Compound & Space group & Case & Theory & Remark & Result & experimental value \\
\hline
cubic Mo$_6$SiGe & Pm$\bar{3}$ & - & GGA-PBEsol & - & enthalpy of formation -0.3 eV per atom & - \\
cubic Ga$_3$BP$_4$ & P$\bar{4}$3m & - & PBE+D3(BJ) & doubtful: it includes the strain energy of another functional's geometry & mixing energy relative to BP and GaP in the F$\bar{4}$3m structure 142.7 meV per atom & - \\
trigonal WSiC$_2$ & P3m1 & - & GGA-PBEsol & - & atomic volume 12 Å³ per atom & - \\
trigonal Zr$_2$P$_2$S & P$\bar{3}$m1 & - & GGA-PBE & - & atomic volume 19 Å³ per atom & - \\
cubic SrF$_2$ & Fm$\bar{3}$m & 6 GPa & PET-OMAD-S (machine-learned potential) & - & longitudinal wave speed c$_L$ in a polycrystal 5.630 km s⁻¹; polycrystalline transverse sound velocity 2.861 km s⁻¹; elastic Debye temperature θ$_D$ 388.8 K & SrF2 (Fm-3m) at ambient pressure: transverse speed of sound 2.845 km/s (300 K, Hill average of single-crystal elastic constants); SrF2 (cubic, Fm-3m) at ambient pressure: Debye temperature 378 K (single crystal); SrF2 (fluorite, Fm-3m) at ambient pressure: longitudinal speed of sound 5.21 km/s (polycrystal) \\
ScCuSn & F-43m & - & PET-MAD-S 1.6 (machine-learned potential) & - & atomic volume 20 Å³ per atom & - \\
trigonal NaLi$_5$Sb$_2$ & P3m1 & - & BLYP+D3(BJ) & - & atomic volume 19 Å³ per atom & - \\
beta-tin Si & - & - & PW91 & - & atomic volume 15 Å³ per atom & Si (Fd-3m): volume 20.02 Å³/atom (298 K, diffraction) \\
rutile MgF$_2$ & P4$_2$/mnm & under uniaxial strain of +2% in the [001] direction & GGA-PBEsol & without LO-TO splitting & ω$_{max}$(Γ) 504 cm-1 & unstrained MgF2 (P42/mnm): highest zone-centre phonon 515 cm⁻¹ (polarized Raman scattering at room temperature) \\
Hf2WCN2 & P3m1 & - & GGA-PBEsol & - & enthalpy of formation -0.9 eV per atom & - \\
trigonal AgCuSn$_2$ & P$\bar{3}$m1 & - & r²SCAN & - & lowest ω$_{opt}$(Γ) (< 0 if imaginary) 89.34 cm-1 & - \\
K3AuO & Pm-3m & -1.5% biaxial strain in the (001) plane & PBE0@PBE & - & computed band-gap energy 2.6 eV & - \\
orthorhombic ZrScN$_2$ & Pmmn & SL with (m, n) = (2, 2) & GGA-PBEsol & - & DOS near E$_F$ (about ±0.4 eV) 0.218 states/eV per atom; VRH shear modulus G 179.3 GPa; Young's modulus E in the Hill approximation 431.2 GPa; Poisson's ratio (Hill) 0.203; longitudinal wave speed c$_L$ in a polycrystal 8.986 km s⁻¹; polycrystalline transverse sound velocity 5.487 km s⁻¹ & - \\
tetragonal TiSb$_2$ & I4/mcm & under biaxial strain of +0.5% in the (001) plane & GGA-PBEsol & - & atomic volume 21 Å³ per atom & unstrained TiSb2 (I4/mcm): volume 21.42 Å³/atom (293 K, diffraction) \\
tetragonal K$_2$CdCl$_4$ & I4/mmm & - & r²SCAN & - & electron effective mass m* 0.51 mₑ & - \\
GaCu2 & I4/mmm & on the lattice of ScCu2 & r²SCAN & - & DOS near E$_F$ (about ±0.2 eV) 0.301 states/eV per atom; mean Fermi velocity ⟨v$_F$⟩ 10.57 10⁵ m/s & - \\
trigonal GaAlN$_2$ & P3m1 & under biaxial strain of +1.2% in the (0001) plane & GGA-PBEsol & - & electron effective mass m* 0.23 mₑ & - \\
orthorhombic HfTiB$_4$ & Pmmm & - & PET-OMAD-S (machine-learned potential) & - & VRH shear modulus G 222.1 GPa; Young's modulus E in the Hill approximation 506.4 GPa; largest normal-mode wavenumber at the simulation cell's Brillouin-zone center 883.1 cm-1; mixing energy relative to TiB$_2$ and HfB$_2$ in the P6/mmm structure 21.76 meV per atom; Poisson's ratio (Hill) 0.140; longitudinal wave speed c$_L$ in a polycrystal 8.050 km s⁻¹ & - \\
cubic Li$_3$Sb & - & [001]–[110] shear strain: +1.8% & GGA-PBEsol & - & lowest ω$_{opt}$(Γ) (< 0 if imaginary) 171.2 cm-1 & - \\
zinc-blende BP & F-43m & -1% uniaxial strain along [111] & GW (G0W0 from PBE) & - & computed minimum direct band gap 4.209 eV & BP (F-43m): smallest direct gap 4.25 eV (film, photo- and electroreflectance) \\
cubic ZnIn$_2$ & Fm$\bar{3}$m & - & r²SCAN & - & bulk modulus K 50 GPa & - \\
trigonal VWCN & P3m1 & - & MACE-MPA-0 (machine-learned potential) & - & atomic volume 10 Å³ per atom & - \\
Be2C & Fm-3m & +3% biaxial strain in the (001) plane, other dimensions held & GGA-PBEsol & - & total energy per atom referenced to zero strain 21.10 meV per atom; half-trace of the in-plane stress tensor (compression negative) 15.93 GPa & - \\
rock-salt NbC & Fm-3m & +0.75% uniaxial strain along [001] & GGA-PBEsol & - & crystallographic density D$_x$ 7.868 g/cm^3; mean NN distance 2.222 Å; shortest bond length from Nb to its first coordination sphere 2.222 Å; longest center-to-vertex distance in the Nb coordination polyhedron 2.242 Å; average transverse strain -0.113 % & unstrained NbC (cubic, Fm-3m): density 7.82 g/cm³ (298 K) \\